Calculated properties

- 4H-stannic sulfide, ultrathin sheet, layer number N = 1: PBEsol+D3(BJ) calculated Eg 1.52 eV; vs experiment: bulk SnS2 (4-layer polytype, P63mc): band gap = 2.22 eV (optical absorption)
- rhombohedral InGa2AlSb4 (space group R3m), neutral Sb interstitial, 32-atom cell, μi = μi(pure element): DFT-PBEsol (remark: doubtful) formation enthalpy 2.38 eV
- hexagonal Mn2BiAs (space group P-6m2), (11-20) surface plane, film 5.7 angstroms in thickness: WC (remark: doubtful: it includes the strain energy of another functional's geometry) E_surf 1.16 J/m²
- HfZrTi2N4 (space group P-1), Mo substituting for Ti, 1 in 8: DFT-PBEsol mean density of states in a window of roughly ±0.4 eV centred on EF 0.380 states/eV per atom
- LiAgFeNi3O8 (space group R3m): PBE+U magnetic moment per atom 0.43 μ_B/atom
- wurtzite boron monophosphide (space group P63mc), (11-20) surface plane, film 9.5 angstroms in thickness: DFT (LDA) E_surf 2.01 J/m²
- BiSbTe3, Si substituting for Sb (5-fold site) in a sheet, 1 in 6: PBE+D3(BJ) (remark: doubtful) work function 3.91 eV
- bcc elemental potassium, (110) surface plane, film 18.7 angstroms in thickness: WC work function 2.37 eV; vs experiment: work function = 2.39 eV (single crystal, (110) face)
- rhombohedral InAlPAs (space group R3m), (11-20) surface plane, film 6.1 angstroms in thickness: DFT (LDA) electron affinity 5.07 eV
- 4H-carborundum, (10-10) surface plane, H-passivated thin film, t = 10.7 Å: RPBE+D3 ionization energy 4.95 eV
- trigonal Ga6N5As (space group P3m1), neutral missing Ga atom (site 6 of 6), supercell size: 36 atoms: DFT-PBEsol mean density of states in a window of roughly ±0.4 eV centred on EF 0.071 states/eV per atom
- hexagonal ZrWSi (space group P-62m): DFT (LDA) (remark: doubtful: it includes the strain energy of another functional's geometry) E_form -0.56 eV per atom
- 4H-gallium monoselenide, ultrathin sheet, number of layers: 3: PBE+D3(BJ) cleavage energy 0.30 J/m²
- orthorhombic ScVAl2 (space group Pmmm), (110) surface plane, film 6.9 angstroms in thickness: RPBE mean density of states in a window of roughly ±0.2 eV centred on EF 1.265 states/eV per atom
- hexagonal KSn2AsBr2 (space group P-6m2), (11-20) surface plane, film 8.3 angstroms in thickness: DFT-HSE06 calculated direct band gap 1.101 eV
- CuBiS2 (space group Pnma), (100) surface, 6.2 Å film: PET-OMat-S (machine-learned potential) E_surf 0.13 J/m²